Calculated properties

Q: What does GGA-PBEsol give for In2SbGaAlAs5 [No. 8] (+4.5% uniaxial strain along [001])?
A: The strain energy E_s is 8.658 meV atom⁻¹ and the uniaxial normal stress (compression negative) is 2.474 GPa.

Task: estimate the r²SCAN result for BaMgBiF [No. 129].
Answer: ε_s 15.4

Task: estimate the GGA-PBEsol result for AlB2P3 [No. 156] (at 10 GPa).
Answer: relative volume variation -7.535 %

Task: estimate the optB88-vdW result for WPt2Cu [No. 47] (remark: doubtful: it includes the strain energy of another functional's geometry).
Answer: formation energy per atom -0.18 eV/atom

Task: estimate the r²SCAN+rVV10 result for FeC2N2S2 [No. 12] (+1.5% uniaxial strain along [100]) (remark: not the ground state).
Answer: maximum atom-resolved spin moment 3.402 μB, strain energy E_s 1.401 meV atom⁻¹ and uniaxial normal stress (compression negative) 1.869 GPa
In experiments on unstrained FeC2N2S2 (C2/m), the ordered moment is 4.95 μB (for Fe, 10 K, neutron powder diffraction).

Task: estimate the GLLB-SC result for ordered Mg0.5Zn0.5O [No. 160] (+1% biaxial strain in the (0001) plane).
Answer: conduction-band effective mass 0.33 m_e

Q: What does GGA-PBEsol give for AgNaSn2Cl6 [No. 146]?
A: The computed E_g^dir is 2.943 eV.

Q: What does LDA give for Rh2Au3 [No. 139]?
A: The net magnetization is 0.09 Bohr magnetons per atom.

Task: estimate the B1WC result for ScGaAl2N4 [No. 65] (+0.75% uniaxial strain along [100]).
Answer: computed E_g^dir 3.477 eV

Q: What does HSE give for Pb5SnS5Te [No. 156] (-3% biaxial strain in the (11-20) plane, other dimensions held)?
A: The electronic density of states near the Fermi level (within about 0.4 eV) is 0.053 states/eV per atom.

Q: What does GGA-PBEsol give for Au2Pd2In [No. 12] (on the lattice of Au2Cu2In)?
A: The electronic density of states near the Fermi level (within about 0.2 eV) is 0.351 states/eV per atom and the orientation-averaged ρλ product is 8.611 10⁻¹⁶ Ω m².

Task: estimate the MACE-MPA-0+D3(BJ) (machine-learned potential) result for Cs3Ag2I [P4/mmm].
Answer: cell volume per atom 43.7 Å3/atom

Task: estimate the MACE-MPA-0 (machine-learned potential) result for TiHf2NbC4 [Pmm2].
Answer: B_0 274 GPa

Task: estimate the WC result for BaScGeF [P4/nmm] (+2% biaxial strain in the (110) plane, other dimensions held).
Answer: computed E_g^dir 0.616 eV

Q: What does GGA-PBEsol give for Sr2In2O5 [No. 121]?
A: The elastic Debye temperature θ_D is 324.9 K.

Task: estimate the BEEF-vdW result for CsCdYF6 [P312] (remark: without LO-TO splitting).
Answer: highest optical phonon frequency at Γ 426 cm⁻¹

Task: estimate the GGA-PBEsol result for MgHgTeSe [No. 8].
Answer: cell volume per atom 30.4 Å3/atom

Q: What does rSCAN give for RbNaTeCl6 [No. 149] (remark: doubtful: it includes the strain energy of another functional's geometry)?
A: The formation energy per atom is -1.39 eV/atom.

Q: What does r²SCAN give for Hf3MoC4 [Pmmm]?
A: The cell volume per atom is 11.9 Å3/atom.

Task: estimate the LDA result for LiCaN [Pnma].
Answer: cell volume per atom 13.5 Å3/atom

Task: estimate the PET-OMAD-S (machine-learned potential) result for InGa2Sb2P [No. 36].
Answer: cell volume per atom 27.1 Å3/atom

Q: What does BEEF-vdW give for In3Te4 [No. 166]?
A: The cell volume per atom is 33.5 Å3/atom.

Task: estimate the GGA-PBEsol result for PbZnS2 [No. 31].
Answer: formation energy per atom -0.60 eV/atom

Task: estimate the HISS result for Ca4Co4BCSi2 [No. 12].
Answer: cell volume per atom 17.0 Å3/atom